| compound | symmetry | case | functional | remark | result | expt. |
|---|---|---|---|---|---|---|
| cubic AgMg | Pm3̄m, no. 221 | - | DFT (LDA) | - | volume 17.0 Å³ per atom | volume 18.00 Å³/atom (diffraction) |
| tetragonal AlCo₂Ta | P4/mmm, no. 123 | (110) slab, t_film = 3.9 Å | DFT-PBEsol | - | work function 4.41 eV | - |
| monoclinic HfTeS₂ | P2₁/m, no. 11 | two-dimensional crystal, N = 2 layers | RPBE | - | density of states within about 0.2 eV of the Fermi level 0.133 states/eV per atom | - |
| orthorhombic ordered TiGa₀.₅Al₀.₅ | Pmmm, no. 47 | (110) slab, t_film = 4.6 Å | DFT-PBEsol | - | density of states within about 0.2 eV of the Fermi level 1.592 states/eV per atom | - |
| cubic ThB₁₂ | Fm3̄m, no. 225 | (001) slab, t_film = 7.6 Å | DFT-PBEsol | - | work function 5.02 eV | - |
| rhombohedral BiSbSeTe₂ | R3m, no. 160 | two-dimensional crystal, N = 2 layers | HSEsol | doubtful | ionization potential 5.10 eV | - |
| orthorhombic ZnMg₂O₃ | Cmc2₁, no. 36 | - | DFT-PBE | - | energy of mixing from ZnO and MgO in the P63mc structure -6.856 meV/atom | - |
| monoclinic NbAs₂ | C2/m, no. 12 | (100) slab, t_film = 12.3 Å | DFT-PBE | - | surface energy 1.42 J/m² | - |
| bcc Mo | - | (110) slab, t_film = 8.9 Å | DFT-PBEsol | - | surface energy 3.19 J/m² | Mo (Im-3m): mean surface energy 1.96 J/m² (solid at melting point) |
| orthorhombic MgSiO₃ | Imm2, no. 44 | Al at the Si position (Al_Si) (site 1 of 2), substituted fraction x = 1/6 | DFT-PBEsol | doubtful | net spin moment of the cell 0.003 μB; largest spin moment on one atom 0.000 μB | - |
| rhombohedral Cd₂GeSiO₆ | R3, no. 146 | - | DFT-PBEsol | - | calculated widest gap near the Fermi level 2.047 eV; calculated gap between filled and empty levels 2.047 eV | - |
| tetragonal ordered Ta₀.₅Nb₀.₅Al₃ | P4/mmm, no. 123 | - | DFT-PBEsol | - | density of states within about 0.4 eV of the Fermi level 0.173 states/eV per atom | - |